Calculated properties

| crystal | space group | system | functional | V/N [Å^3/atom] | experiment |
|---|---|---|---|---|---|
| Rh₆La₂BC | Fm-3m, #225 | - | MS1 | 15.2 | - |
| hafnium germanate | Cmmm, #65 | at 20 gigapascals | MS-B86bl | 10.3 | HfGeO4 (I41/a) at ambient pressure: volume 10.34 Å³/atom (diffraction) |
| Pd₂NbTa | P4/mmm, #123 | - | optB88-vdW | 16.4 | - |
| NaCl-type gallium telluride | - | - | BEEF-vdW | 26.9 | GaTe (C2/m): volume 29.94 Å³/atom (diffraction) |
| In₂B₅N₆P | R3m, #160 | - | DFT-LDA | 9.0 | - |
| Cu₂VMoGe₄ | P4mm, #99 | - | PET-OMAD-S (machine-learned potential) | 14.0 | - |
| Rb₂Cs₂OAt₂ | I4/mmm, #139 | - | SG4 | 44.8 | - |
| Al₃GaN₄ | R-3m, #166 | (0001) biaxial strain, ε = -2% | PET-MAD-S 1.6 (machine-learned potential) | 8.2 | - |